Task: estimate the GGA-PBEsol result for V<sub>Ti</sub><sup>0</sup> in TiN (P6<sub>3</sub>/mmc) (48-atom cell).
Answer: mean outward displacement of first-shell atoms from the defect site 0.064 Å and greatest distance moved by any host atom 0.065 Å

Q: What does GGA-PBE give for FeCoB2 (Pmn21)?
A: The lattice parameter a is 2.988 Å, the lattice parameter b is 5.308 Å, the c-axis length is 3.957 Å, the theoretical density is 7.216 g/cc, the nearest-neighbor distance averaged over all atoms is 1.957 Å and the smallest interatomic separation is 1.808 Å.

Task: estimate the revTPSS result for a (0001)-oriented slab of SiO<sub>2</sub> (about 9 Å thick).
Answer: E<sub>vac</sub> − E<sub>VBM</sub> 8.42 eV

Task: estimate the SevenNet-0 (machine-learned potential) result for the hcp Cu (0001) surface (16.5 Å film).
Answer: specific surface energy 1.30 J/m2
Experimentally, Cu (fcc, Fm-3m) has a mean surface energy of 1.7 J/m².

Task: estimate the DFT-LDA result for an ultrathin sheet of tetradymite-type Sb<sub>2</sub>SeTe<sub>2</sub> (1 layer) (remark: doubtful: it includes the strain energy of another functional's geometry).
Answer: ΔH<sub>f</sub> -0.12 eV atom⁻¹

Task: estimate the HSE06@PBE result for a sheet of Zn3Si2GeCl18.
Answer: theoretical VBM–CBM gap 3.72 eV

Q: What does GGA-PBE give for N<sub>S</sub> (site 2 of 4) in SnPtS<sub>4</sub> (P3m1) (6.25% N)?
A: The theoretical width of the largest electronic gap close to E<sub>F</sub> is 0.527 eV and the theoretical HOMO-LUMO gap is 0.000 eV.

Task: estimate the optB88-vdW result for Y<sub>2</sub>Zn<sub>17</sub> (R-3m).
Answer: average DOS within approximately ±0.4 eV of the Fermi level 0.241 states/eV per atom

Task: estimate the r²SCAN result for V<sub>Ba</sub><sup>0</sup> in BaTiO<sub>3</sub> (Amm2) (under +2.4% of biaxial strain in the (001) plane, 30-atom cell).
Answer: theoretical HOMO-LUMO gap 0.000 eV

Q: What does optB88-vdW give for a sheet of W3S4Se2 (Cm) (2 layers)?
A: The theoretical VBM–CBM gap is 1.13 eV.

Task: estimate the PBE+D3(BJ) result for a sheet of SbAsP2 (P1) (4 layers).
Answer: cleavage energy E<sub>cl</sub> 0.72 J/m2

Q: What does r2SCAN+D3(BJ) give for the alpha-cristobalite-like CO<sub>2</sub> (001) surface (P4<sub>1</sub>2<sub>1</sub>2) (4.2 Å film)?
A: The electron affinity is 3.46 eV.

Task: estimate the GGA-PBEsol result for Si<sub>Ga</sub> (site 3 of 4) in Ga<sub>6</sub>As<sub>5</sub>Sb (R3) (1 in 12).
Answer: lattice parameter a 7.025 Å, c-axis length 19.90 Å, mean dopant-site bond length (CN = 4) 2.433 Å and per-atom volume change ΔV/V<sub>0</sub> 0.078 %

Q: What does DFT-LDA give for a neutral Ga interstitial in InGa2P3 (P3m1) (24-atom cell, from the pure elements) (remark: doubtful: it includes the strain energy of another functional's geometry)?
A: The formation energy E<sub>f</sub> is 2.68 eV.

Task: estimate the GGA-PBEsol result for Co2AsSb (Cm).
Answer: smallest interatomic separation 2.303 Å

Task: estimate the rev-vdW-DF2 result for the (110) surface of Hf3CN2 (I4/mmm) (11.4 Å film) (remark: doubtful: it includes the strain energy of another functional's geometry).
Answer: specific surface energy 2.01 J/m2

Task: estimate the GGA-PBE result for CsCl-type MgY.
Answer: lattice parameter a 3.799 Å, theoretical density 3.429 g/cc, nearest-neighbor distance averaged over all atoms 3.290 Å and smallest interatomic separation 3.290 Å
When it is measured, a = 3.81 Å (diffraction).

Task: estimate the r²SCAN result for the CoNiSi<sub>4</sub> (110) surface (I4<sub>1</sub>/amd) (7.5 Å film).
Answer: average DOS within approximately ±0.2 eV of the Fermi level 0.384 states/eV per atom

Task: estimate the LAK result for a neutral Al vacancy in MnFe2Al (Immm) (under +0.75% of biaxial strain in the (100) plane ({110} on the underlying cubic axes), 32-atom cell, from the pure elements) (remark: doubtful: it includes the strain energy of another functional's geometry).
Answer: formation energy E<sub>f</sub> 1.79 eV

Q: What does r2SCAN+D3(BJ) give for an ultrathin sheet of Ti<sub>2</sub>Te<sub>2</sub>P (R-3m) (2 layers)?
A: The work function φ is 5.02 eV.

Task: estimate the MACE-MPA-0 (machine-learned potential) result for S<sub>Cl</sub> in ZrPCl (P3m1) (under +2.4% of biaxial strain in the (0001) plane, 1 in 9) (remark: doubtful: it includes the strain energy of another functional's geometry).
Answer: ΔE<sub>sub</sub> 0.77 eV

Task: estimate the HSEsol result for ScAlSe3 (No. 156).
Answer: theoretical direct gap E<sub>g</sub>,dir 2.124 eV

Q: What does r²SCAN give for the NiAuCu<sub>2</sub>In<sub>2</sub> (11-20) surface (P3m1) (8.8 Å film)?
A: The average DOS within approximately ±0.2 eV of the Fermi level is 0.387 states/eV per atom.

Q: What does BLYP+D3 give for SnSiGeO<sub>6</sub> (P1)?
A: The electron effective mass m* is 0.46 m₀.